First-principles data

Crystal, Space group, System, Method, Remark, Result, expt.
Lu4NO3, Pm-3m, on the lattice of Sc4NO3, r²SCAN, -, DOS near EF (about ±0.2 eV) 0.231 states/eV per atom; GH 163.8 GPa; Hill-averaged Young's modulus 422.4 GPa; elastic modulus C11 758.9 GPa; elastic modulus C12 121.8 GPa; elastic modulus C44 101.4 GPa, -
Li₂C₂N₂SeS, #1, "ordered, space group P1, 67% unlike pairs", LDA, doubtful: it includes the strain energy of another functional's geometry, ΔHf -0.27 eV per atom, -
Pd₇AlGe₂, #139, -, PET-OMat-S (machine-learned potential), -, ΔHf -0.55 eV per atom, -
Bi2LaGaO6, R3, -, PBEsol, -, photon energy at which the absorption coefficient reaches 10 μm⁻¹ 3.085 eV; R at 589 nm 21.92 %; index of refraction at 589 nm 2.761; Im(ñ) at 589 nm 0.000; index of refraction at 193 nm 1.845; Im(ñ) at 193 nm 1.579, -
CsBe₄As₃, #123, -, r2SCAN+SOC, -, hole conductivity effective mass (directional harmonic mean) 0.264 m₀, -
C8H6N2O2Te4, P-1, at 1.5 GPa, rVV10, -, DOS near EF (about ±0.4 eV) 0.083 states/eV per atom, -
RuI₃, #148, -, rVV10, -, DOS near EF (about ±0.2 eV) 1.275 states/eV per atom, -
Zr₂RuPt₃Si₄, #115, pressure: 15 GPa, PBEsol, -, DOS near EF (about ±0.2 eV) 0.326 states/eV per atom, -
Cs₂TiClBr₅, #107, -, PET-OMat-S (machine-learned potential), -, compression modulus 8 GPa, -
TlGaTe₂, #40, lattice fixed to that of CsGaTe₂, r²SCAN, -, hole conductivity effective mass (directional harmonic mean) 0.737 m₀, unstrained TlGaTe2 (I4/mcm): hole mass = 0.73 m_e (Hall effect analysis)
BaAg₂SiS₃Se, #35, -, PBEsol, -, electron band mass 0.21 m₀, -
LaPtPb₂Si, #107, +1.2% uniaxial strain parallel to [110], r²SCAN, -, cell parameter a 4.809 Å; c lattice constant 10.75 Å; volumetric mass density 10.38 g/cc; mean NN distance 2.723 Å; minimum first-shell distance around Pb 2.792 Å; longest Pb–neighbour distance in the first coordination sphere 2.934 Å, -